First-principles data

1. intermetallic MgAuGa (P-62m), ε_biax = -1% in the (11-20) plane: DFT (r2SCAN) a-axis length 7.320 Å, lattice parameter c 3.352 Å, density 9.233 g/cm3, average nearest-neighbor distance 2.701 Å, shortest Mg–X distance (X in the first shell) 2.795 Å, longest Mg–neighbour distance in the first coordination sphere 3.352 Å [expt.: unstrained MgAuGa (P-62m): a = 7.368, c = 3.374 Å (296 K, diffraction)]
2. ReO3-type MoO3 (Pm-3m): DFT (PBE) density 4.304 g/cm3, a-axis length 3.815 Å, ⟨d⟩ from the Mo site to its 6 NNs 1.908 Å [expt.: MoO3 (Pnma): density = 4.7 g/cm³ (298 K)]
3. Mg2ZrGeO6 (R3): MACE-MPA-0 (machine-learned potential) (remark: without LO-TO splitting) highest-frequency Γ mode without LO–TO splitting 657 1/cm
4. intermetallic TiMoAl6 (P4/mmm), ε_biax = -2.4% in the (001) plane: DFT (PBEsol) a-axis length 3.699 Å, lattice parameter c 8.514 Å, density 4.358 g/cm3, average nearest-neighbor distance 2.616 Å, shortest Mo–X distance (X in the first shell) 2.616 Å, longest Mo–neighbour distance in the first coordination sphere 2.832 Å